Simulation summary

MACE-MPA-0 (machine-learned potential) predicts that ordered Ta₀.₂₅Nb₀.₇₅As₀.₅P₀.₅ in #8 has a polycrystalline shear modulus in the Voigt-Reuss-Hill approximation of 107.4 GPa and a Hill Young's modulus EH of 272.6 GPa.
PET-OMat-S (machine-learned potential) predicts that Ge3Si5C5Sn3 in R3m has a polycrystalline shear modulus in the Voigt-Reuss-Hill approximation of 62.69 GPa, a Hill Young's modulus EH of 156.1 GPa, a C11 of 177.7 GPa, a C12 of 56.60 GPa, a C13 of 54.97 GPa and a C33 of 237.6 GPa.
MACE-MPA-0 (machine-learned potential) gives CaSrHf2O6 in Pmm2 a polycrystalline shear modulus in the Voigt-Reuss-Hill approximation of 57.51 GPa, a Hill Young's modulus EH of 151.5 GPa, a Poisson's ratio (Voigt–Reuss–Hill average) of 0.317, a polycrystalline longitudinal elastic wave velocity vl of 5.620 km s⁻¹, an isotropic aggregate VS of 2.909 km s⁻¹ and a Debye temperature derived from elastic moduli of 400.5 K.
MACE-MPA-0 (machine-learned potential) gives Ni₄TiPbO₈ in #216 (remark: not the ground state) a polycrystalline shear modulus in the Voigt-Reuss-Hill approximation of 55.73 GPa, a Hill Young's modulus EH of 146.9 GPa, a C11 of 190.4 GPa, a C12 of 106.6 GPa, a C44 of 67.45 GPa and a Poisson's ratio (Voigt–Reuss–Hill average) of 0.318.
PET-OMat-S (machine-learned potential) predicts that Ba₂FeSnO₆ in #65 (remark: doubtful) has a polycrystalline shear modulus in the Voigt-Reuss-Hill approximation of 79.24 GPa, a Hill Young's modulus EH of 195.1 GPa, a total-energy difference E − E_P4/mmm of 0.17 meV per atom, a Poisson's ratio (Voigt–Reuss–Hill average) of 0.231, a polycrystalline longitudinal elastic wave velocity vl of 5.911 km s⁻¹ and an isotropic aggregate VS of 3.497 km s⁻¹.
r2SCAN meta-GGA gives TiCu in #221 (in the ScCu lattice) a polycrystalline shear modulus in the Voigt-Reuss-Hill approximation of 31.49 GPa, a Hill Young's modulus EH of 80.11 GPa, a C11 of 83.48 GPa, a C12 of 46.14 GPa, a C44 of 44.70 GPa and a largest local spin magnetic moment μ_spin of 0.769 μB. In experiments on unstrained TiCu (amorphous), the Young's modulus is 96.7 GPa (293 K).
PET-OMat-S+D3(BJ) (machine-learned potential) predicts that wurtzite InSb in #186 has a polycrystalline shear modulus in the Voigt-Reuss-Hill approximation of 16.72 GPa, a Hill Young's modulus EH of 43.69 GPa, a C11 of 61.57 GPa, a C12 of 31.84 GPa, a C13 of 17.86 GPa and a C33 of 80.39 GPa. Measurements on InSb (F-43m) find a shear modulus of 22.1 GPa (isotropic average of measured elastic constants). Measurements on InSb (zincblende, F-43m) find a Young's modulus of 61.9 GPa (isotropic polycrystal average).
revTPSS predicts that cubic BaTiO3 in Pm-3m has a polycrystalline shear modulus in the Voigt-Reuss-Hill approximation of 116.8 GPa, a Hill Young's modulus EH of 286.2 GPa, a C11 of 313.1 GPa, a C12 of 104.1 GPa and a C44 of 125.8 GPa. In experiments on it, the Young's modulus is 120 GPa (cubic, ceramic, above Tc), the C11 is 214 GPa (cubic), the C12 is 140 GPa (cubic) and the C44 is 119 GPa (cubic). In experiments on BaTiO3 (P4mm), the shear modulus is 37 GPa (298 K).
MACE-MPA-0 (machine-learned potential) predicts that Au₂BaSnO₄ in #164 has a polycrystalline shear modulus in the Voigt-Reuss-Hill approximation of 16.79 GPa, a Hill Young's modulus EH of 45.57 GPa, a C11 of 62.67 GPa, a C12 of 29.66 GPa, a C13 of 49.19 GPa and a C33 of 160.7 GPa.
DFT-LDA gives wurtzite Si₀.₅Ge₀.₅ a polycrystalline shear modulus in the Voigt-Reuss-Hill approximation of 62.11 GPa and a Hill Young's modulus EH of 150.2 GPa.
DFT (PBEsol) predicts that CdHgSSe in P3m1 (remark: doubtful) has a polycrystalline shear modulus in the Voigt-Reuss-Hill approximation of 14.39 GPa, a Hill Young's modulus EH of 39.74 GPa, a C11 of 76.13 GPa, a C12 of 50.03 GPa, a C13 of 40.44 GPa and a C33 of 88.21 GPa.
r2SCAN meta-GGA predicts that o-HfO₂ in #29 has a polycrystalline shear modulus in the Voigt-Reuss-Hill approximation of 118.9 GPa, a Hill Young's modulus EH of 302.8 GPa, a Poisson's ratio (Voigt–Reuss–Hill average) of 0.274, a polycrystalline longitudinal elastic wave velocity vl of 6.037 km s⁻¹ and an isotropic aggregate VS of 3.369 km s⁻¹. Experimentally, HfO2 (P21/c) has a shear modulus of 109.2 GPa (powder, sonic resonance at room temperature). Experimentally, HfO2 (monoclinic, P21/c) has a Young's modulus of 240 GPa (298 K). Experimentally, HfO2 (phase not stated) has a Poisson's ratio of 0.2.